Calculated properties

Within r²SCAN+rVV10, the (100) surface of Zr2Zn3 (Fdd2) (9.3 Å film) is found to have a near-Fermi-level density of states (DOS, window half-width ≈ 0.2 eV) of 1.151 states/eV per atom. Within HSE06, ThNF (R-3m) is found to have a calculated largest spacing between adjacent energy levels near the Fermi level of 3.272 eV and a calculated occupied-unoccupied gap of 3.272 eV. Experiment gives ThNF (R-3m) a band gap of 3.0 eV (approximate experimental value).